Computed values

RhRuTi2 [Fm-3m] by GGA-PBEsol => elastic stiffness constant C44 83.73 GPa, ν (Hill average) 0.356, speed of sound (longitudinal, polycrystalline) 6.004 km s⁻¹, transverse wave speed c_T in a polycrystalline solid 2.838 km s⁻¹, Debye temperature Θ_D from the average sound velocity 392.2 K
Al6Ir4NbTa [I4/mmm] by PET-OMat-S (machine-learned potential) => elastic stiffness constant C44 120.2 GPa, ν (Hill average) 0.275, speed of sound (longitudinal, polycrystalline) 5.375 km s⁻¹, transverse wave speed c_T in a polycrystalline solid 2.995 km s⁻¹, Debye temperature Θ_D from the average sound velocity 404.8 K
scheelite-type SrMoO4 [I41/a] by PET-OMAD-S (machine-learned potential) => elastic stiffness constant C44 32.86 GPa, highest Γ-point phonon frequency of the simulation cell 871.8 cm⁻¹, ν (Hill average) 0.298, speed of sound (longitudinal, polycrystalline) 4.854 km s⁻¹, transverse wave speed c_T in a polycrystalline solid 2.606 km s⁻¹, Debye temperature Θ_D from the average sound velocity 356.4 K; vs experiment: C44 34.9 GPa (ultrasound velocities), Poisson's ratio 0.301 (Hill average from single-crystal elastic constants, ultrasonic pulse), longitudinal speed of sound 5.079 km/s (Hill average from single-crystal elastic constants, ultrasonic pulse), transverse speed of sound 2.83 km/s (298 K, Hill average from single-crystal elastic constants, ultrasonic pulse), Debye temperature 252 K (scheelite, from elastic constants)
AlSc2Tl [Fm-3m] by LDA => elastic stiffness constant C44 65.19 GPa, ν (Hill average) 0.383